Calculated properties

Task: estimate the DFT (r2SCAN) result for PdGaSb in F-43m.
Answer: atomic volume 20 Å^3/atom

Task: estimate the DFT (r2SCAN) result for Cu2HgSiS4 in I-4, No. 82.
Answer: atomic volume 19 Å^3/atom

Task: estimate the DFT (r2SCAN) result for YIr3GaSi in Imma.
Answer: atomic volume 17 Å^3/atom

Task: estimate the DFT (r2SCAN) result for LiPd5Se in P4/mmm.
Answer: atomic volume 16 Å^3/atom

Q: What does DFT-PBEsol give for Ge4Ir4Sb2S7 in Cmc21, No. 36?
A: The atomic volume is 18 Å^3/atom.

Q: What does r2SCAN+U give for LiNi2FeO6 in R-3, No. 148?
A: The atomic volume is 10 Å^3/atom.

Task: estimate the r2SCAN+rVV10 result for CsRh2Se2 in I4/mmm, No. 139.
Answer: atomic volume 24 Å^3/atom

Q: What does r2SCAN+rVV10 give for BaTh2Sb4Te2 in I4/mmm?
A: The atomic volume is 32 Å^3/atom.

Q: What does DFT (r2SCAN) give for Cs2KIrBr6 in Fm-3m, No. 225?
A: The atomic volume is 35 Å^3/atom.

Q: What does r2SCAN+rVV10 give for thortveitite-type manganese(II) diarsenate?
A: The atomic volume is 12 Å^3/atom.
When it is measured, the volume is 12.57 Å³/atom (295 K, diffraction).

Task: estimate the DFT (r2SCAN) result for Nb2Be2Al in Fdd2.
Answer: atomic volume 14 Å^3/atom

Q: What does r2SCAN+rVV10 give for CaAlSiH in P3m1, No. 156?
A: The atomic volume is 17 Å^3/atom.

Q: What does r2SCAN+rVV10 give for chalcopyrite-type NaPN2?
A: The atomic volume is 11 Å^3/atom.
Experiment gives NaPN2 (I-42d) a volume of 10.78 Å³/atom (diffraction).

Q: What does r2SCAN+rVV10 give for ordered BiI0.5Br0.5 in C2/m, No. 12?
A: The atomic volume is 37 Å^3/atom.

Q: What does DFT (r2SCAN) give for RaCuH2 in I4/mcm?
A: The atomic volume is 17 Å^3/atom.

Q: What does r2SCAN+rVV10 give for NbWO5(ClO2) in P1, No. 1?
A: The atomic volume is 14 Å^3/atom.